First-principles data

We ran r2SCAN on a (010)-oriented BS2Se3Y6 surface (space group C2/m) (5.9 Å film) and found that its vacuum work function is 2.6 eV.
When a (100)-oriented Al3V5 surface (space group I4/mmm) (5.5 Å film) is calculated with r2SCAN, the vacuum work function is 4.5 eV.
When a (100)-oriented AgBaGa3 surface (space group I4mm) (9.0 Å film) is calculated with HSEsol, the vacuum work function is 3.4 eV.
We ran PBEsol on a (11-20)-oriented Ag6AlIn surface (space group R-3) (11.5 Å film) and found that its vacuum work function is 4.2 eV.
When the (0001) surface of NbW2 (space group P-3m1) (11.0 Å film) is calculated with MS-B86bl, the vacuum work function is 3.3 eV.
When a (001)-oriented AlGaTi surface (space group I41/amd) (6.0 Å film) is calculated with LDA, the vacuum work function is 4.5 eV.
When a (001)-oriented Nb2Ta9 surface (space group C2/m) (10.9 Å film) is calculated with r²SCAN+SOC, the vacuum work function is 3.8 eV.
When a (10-10)-oriented film of Cl6LiTiTl2 (about 12 Å thick (on the ordered crystal's own axes)) is calculated with PBEsol, the vacuum work function is 4.1 eV.
We ran WC on a (110)-oriented fluorite-type iron disilicide surface (5.7 Å film) and found that its vacuum work function is 4.8 eV. As measured, FeSi2 (Cmce) has a work function of 4.7 eV (film, ultraviolet photoelectron spectroscopy).
When a (100)-oriented AuBaIn2Si surface (space group I4mm) (9.2 Å film) is calculated with r2SCAN, the vacuum work function is 3.6 eV.
We ran HSE06 on a (110)-oriented Ag2AsMn2S6 surface (space group C2/m) (15.2 Å film) (remark: not the ground state) and found that its vacuum work function is 5.0 eV.
We ran HSE03 on a (100)-oriented Ge2NiRuTi2 surface (space group Pmn21) (7.6 Å film) and found that its vacuum work function is 4.5 eV.
When a (100)-oriented Ag4Au5 surface (space group I4/mmm) (8.6 Å film) is calculated with PBEsol (remark: doubtful), the vacuum work function is 4.8 eV.
When a (10-11)-oriented Mo4VW8 surface (space group R-3m) (11.4 Å film) is calculated with PBEsol, the vacuum work function is 4.2 eV.
When a (110)-oriented film of IrO4Ti (about 9 Å thick ({100} on the underlying tetragonal axes), with S for the outermost O) is calculated with HSE12s, the vacuum work function is 6.6 eV.
When the (110) surface of HfTiAg2 (space group P4mm) (4.7 Å film) is calculated with HSE06, the vacuum work function is 4.0 eV.